Simulation summary

According to PET-OMAD-S (machine-learned potential), SrCa3F8 (Pm-3m) has a volume of 13.9 Å³ per atom. At the r2SCAN+SOC level, WPd3 (P63/mmc) shows a volume of 14.9 Å³ per atom. According to AFQMC, rock-salt NaBr (Fm-3m) has a volume of 25.9 Å³ per atom. Measurements on it find a volume of 26.64 Å³/atom (diffraction). According to BEEF-vdW, Hf₂GaN (R-3m) has a volume of 15.6 Å³ per atom. According to r2SCAN meta-GGA, Hf₂MnVPt₄ (Cmmm) has a volume of 16.2 Å³ per atom. At the r2SCAN meta-GGA level, CdHgSTe (Pmm2) shows a volume of 30.2 Å³ per atom. According to r2SCAN meta-GGA, Al₂SSe₂ (Imm2) has a volume of 24.3 Å³ per atom. According to HSE06 hybrid DFT, SrNiAuZn (R3m) has a volume of 21.9 Å³ per atom. According to r2SCAN+rVV10, ZnCo3N (Pm-3m) has a volume of 10.2 Å³ per atom. According to GFN1-xTB (tight binding), In6NP4As (P3m1) (at 1 GPa) has a volume of 24.8 Å³ per atom. At the r2SCAN meta-GGA level, HfV₂AlIn₃ (Fmm2) shows a volume of 18.3 Å³ per atom. According to r2SCAN meta-GGA, Ca₂MgO₃ (Immm) (pressure: 3 GPa) has a volume of 12.1 Å³ per atom.